r2SCAN+rVV10 predicts that β-silicon triboride has a theoretical energy gap of 1.51 eV. In the lab, it shows a band gap of 2.0 eV (diffuse reflectance).
HSE06 predicts that In6MoO12 in R-3 has a theoretical energy gap of 3.74 eV.
HSE06 predicts that CsAg3Hg2SnAs4Se12 in C2 has a theoretical energy gap of 1.78 eV.
HSE06 predicts that La8LuSc5Al2O24 in P-1 has a theoretical energy gap of 6.05 eV.